We ran DFT (PBEsol) on rhombohedral Ti3SnO8 (R-3) and found that its electron effective mass is 1.58 m_e.

When trigonal Zn2SeTe (P3m1) is calculated with DFT (PBEsol), the electron effective mass is 0.09 m_e.

When WMo3S3Se5 (P3m1) (+3% biaxial strain in the (0001) plane) is calculated with GFN1-xTB (tight binding), the electron effective mass is 0.85 m_e.

We ran GLLB-SC on Sr2ZnWO6 (P21/c) (remark: doubtful) and found that its electron effective mass is 2.76 m_e.

When monoclinic ScInAl2N4 (Pm) (uniaxial [010] strain of +3.6%, laterally clamped) is calculated with DFT (PBE), the electron effective mass is 0.24 m_e.

When monoclinic Zr3Si3N8 (C2) is calculated with r2SCAN meta-GGA, the electron effective mass is 0.72 m_e.

We ran DFT-LDA on cubic cesium lead tribromide (CsPbBr3) (Pm-3m) (lattice fixed to that of CsPbI3) and found that its electron effective mass is 0.24 m_e.

When trigonal Ga2AlAs3 (P3m1) is calculated with DFT (PBE), the electron effective mass is 0.04 m_e.

When trigonal HgZnS2 (P3m1) is calculated with r2SCAN meta-GGA, the electron effective mass is 0.11 m_e.

When trigonal stannic oxide (SnO2) (P3221) is calculated with DFT-LDA, the electron effective mass is 0.26 m_e. Measurements on SnO2 (P42/mnm) find an electron mass of 0.3 m_e (density-of-states).

We ran DFT-LDA on tetragonal In4AlN5 (I4/mmm) and found that its electron effective mass is 0.11 m_e.

We ran DFT (PBE) on monoclinic ScGaO3 (Cm) (-2.4% (010) biaxial strain) and found that its electron effective mass is 0.39 m_e.

We ran r2SCAN meta-GGA on rhombohedral SrHfO2 (R3m) (remark: doubtful) and found that its electron effective mass is 0.91 m_e.

We ran rev-vdW-DF2 on monoclinic Ge4SSe2Te (Pm) (uniaxial [010] strain of +4.5%, laterally clamped) and found that its electron effective mass is 0.24 m_e.

We ran DFT (PBEsol) on 2H delafossite copper indium oxide (+1.6% (11-20) biaxial strain) (remark: doubtful: the gap is so narrow that the bands may be inverted) and found that its electron effective mass is 0.47 m_e.

When orthorhombic SnGe2SiO8 (Immm) (uniaxial [001] strain of +4.5%, laterally clamped) is calculated with DFT (PBEsol), the electron effective mass is 0.23 m_e.

When Li8PbO6 (R-3) (+1.6% uniaxial strain along [0001], other dimensions held) is calculated with WC, the electron effective mass is 0.61 m_e.

We ran SCAN on a 2D sheet of TiPt2S2Se4 (+1% uniaxial strain along the shortest lattice vector) (remark: doubtful) and found that its electron effective mass is 1.13 m_e.

When ScGeBi3Te7 (P3m1) is calculated with r²SCAN+rVV10, the electron effective mass is 0.23 m_e.

We ran DFT (PBEsol) on tetragonal HfTiSi2O8 (I-4m2) (+1.2% (001) biaxial strain) (remark: doubtful) and found that its electron effective mass is 3.52 m_e.

When trigonal Ga5AlP4As2 (P3m1) (under uniaxial strain of -0.8% in the [11-20] direction) is calculated with DFT (PBE) (remark: doubtful), the electron effective mass is 0.22 m_e.

We ran vdW-DF-cx on monoclinic Ga2AlBN4 (Cm) (pressure: 3 GPa) and found that its electron effective mass is 0.29 m_e.

We ran DFT (PBE) on KAu3S2 (C2/m) (on the lattice of RbAu3S2) and found that its electron effective mass is 0.37 m_e.

When tetragonal BST50 (BaSrTi2O6) (P4mm) is calculated with DFT (PBE), the electron effective mass is 0.64 m_e.

When 24R-ZnS (R3m) (+3% biaxial strain in the (11-20) plane, other dimensions held) is calculated with DFT (PBE), the electron effective mass is 0.16 m_e. Experiment gives unstrained ZnS (F-43m) an electron mass of 0.2 m_e (infrared cyclotron resonance in pulsed fields).

We ran DFT (PBE) on trigonal Na2SO (P31m) and found that its electron effective mass is 0.49 m_e.

When orthorhombic Cd2SeS (Pmn21) (+1.5% (001) biaxial strain) is calculated with r2SCAN meta-GGA, the electron effective mass is 0.12 m_e.

When HfGeO4 (I41/a) is calculated with mBJ, the electron effective mass is 0.90 m_e.

We ran DFT (PBEsol) on cubic perovskite barium tin oxide (uniaxial [001] strain of +1%, laterally clamped) and found that its electron effective mass is 0.15 m_e. Experiment gives BaSnO3 (Pm-3m) an electron mass of 0.35 m_e (film, 9e+19 carriers per cm³, La-doped, heteroepitaxial on SrTiO3, IR spectroscopy).

When beta-YDS (+3% (001) biaxial strain) is calculated with DFT (PBEsol), the electron effective mass is 0.54 m_e.

When hexagonal ZrSi2C3 (P63mc) is calculated with DFT (PBEsol), the electron effective mass is 0.48 m_e.

We ran DFT (PBEsol) on rhombohedral Li8HfO6 (R-3) and found that its electron effective mass is 0.60 m_e.